Simulation summary

With r2SCAN+rVV10, we obtain for Cd2SeTe (space group P4/nmm) a ρ of 7.045 g/cm³, a mean nearest-neighbour distance of 2.823 Å, a cell parameter a of 4.153 Å, a lattice parameter c of 11.79 Å and an average of the 3 shortest interatomic distances from the Cd site of 2.890 Å.
Calculations on MgV2O2F8 (space group C2/m) (+2% biaxial strain in the (001) plane) with v2-sregTM yield a calculated bandgap energy of 3.60 eV.
With r2SCAN, we obtain for Ti3Si5C8 (space group P3m1, trigonal) (ε_biax = -2% in the (11-20) plane) a ΔE vs. the undeformed cell of 12.50 meV per atom and a mean biaxial stress (tension positive) of -8.735 GPa.
Calculations on Ta2HfS2Se4 (space group P3m1) with rev-vdW-DF2 yield a density of states within about 0.2 eV of the Fermi energy of 0.619 states/eV per atom.
With PET-OMAD-S (machine-learned potential), we obtain for ordered IrIn0.2Al0.8 (space group P4/mmm, tetragonal) an E_f of -0.75 eV atom⁻¹.
With LDA, we obtain for NiInNa2F8 (space group P2/m, monoclinic) (with the lattice vectors of Ag2InNiF8) a highest spin moment of any atom of 0.777 μB.
Calculations on Al2GaP2As (space group I4mm) (+1.5% biaxial strain in the (110) plane) with r2SCAN yield a cell parameter a of 3.641 Å, a lattice parameter c of 15.71 Å, a ρ of 4.157 g/cm³, a mean nearest-neighbour distance of 2.544 Å, a shortest P nearest-neighbour distance of 2.537 Å and a distance from P to its farthest first-shell neighbor of 2.610 Å.
Calculations on FeY6As2 (space group P-62m, hexagonal) with LDA yield a Debye temperature from elastic constants of 290.0 K.
Measurements on NpAs (Fm-3m) find a volume of 24.67 Å³/atom (diffraction). With SCAN+rVV10, we obtain for NaCl-type NpAs a mean atomic volume of 23.9 Å^3/atom.
Calculations on AuCu3-type YSn3 (space group Pm-3m) with rev-vdW-DF2 yield a mean atomic volume of 26.9 Å^3/atom.
With PBEsol, we obtain for IrYGe2 (space group Cmcm, orthorhombic) a density of states within about 0.2 eV of the Fermi energy of 0.418 states/eV per atom.
With r2SCAN, we obtain for KZnCoH6 (space group P312) a CBM effective mass of 1.24 m₀.
With PBEsol, we obtain for Mn2B2Si (space group Cmmm, orthorhombic) an E_f of -0.42 eV atom⁻¹.
With r2SCAN, we obtain for Al2Mg3SiO8 (space group Cm, monoclinic) a hole conductivity effective mass (directional harmonic mean) of 3.453 m₀.
With PBEsol+DMFT, we obtain for Zn3Pt12Cr (space group P4/mmm, tetragonal) (ε_biax = -1.5% in the (001) plane) a calculated bandgap energy of 0.00 eV.
With r2SCAN, we obtain for TiSi2O6 (space group C2, monoclinic) a shortest O nearest-neighbour distance of 1.617 Å and a distance from O to its farthest first-shell neighbor of 1.810 Å.
Calculations on Ni3IrHf4 (space group R-3m, rhombohedral) with MACE-MPA-0 (machine-learned potential) yield a lowest zone-centre optic mode frequency (negative when imaginary) of -43.06 cm^-1.
Calculations on C54 TiGe2 (space group Fddd) (+1% biaxial strain in the (010) plane, other dimensions held) with LDA yield a density of states within about 0.2 eV of the Fermi energy of 0.381 states/eV per atom.
With MGGAC, we obtain for ordered W0.25Mo0.75Se2 (space group P-6m2, hexagonal) (ε_biax = -1% in the (0001) plane) a CBM effective mass of 0.57 m₀.
Calculations on Rh2MnZr (space group P4/mmm, tetragonal) with PBEsol yield an E_f of -0.55 eV atom⁻¹.
With MACE-MPA-0 (machine-learned potential), we obtain for WTa3B4 (space group Pm, monoclinic) a mean atomic volume of 11.1 Å^3/atom.
With HSE06, we obtain for Li2Ba2AsBi (space group Amm2, orthorhombic) a calculated bandgap energy of 1.19 eV.
Calculations on GaCu2PdSc4 (space group R-3m, rhombohedral) with r2SCAN yield a mean atomic volume of 17.7 Å^3/atom.
Calculations on bct Sn (space group I4/mmm) with WC yield a density of states within about 0.2 eV of the Fermi energy of 0.518 states/eV per atom and a ⟨vF⟩ of 15.41 10⁵ m/s.